First-principles data

We ran DFT-LDA on SnGe7Se5Te2S in Pm and found that its conduction-band effective mass is 0.22 m_0.

When a (0 0 1)-oriented surface of low cristobalite (silica) (6.8 Å film) is calculated with HSE06@PBE, the theoretical direct band gap is 5.657 eV. Experiment gives bulk SiO2 (P42/mnm) an optical gap of 8.75 eV (single crystal, 290 K, optical absorption threshold).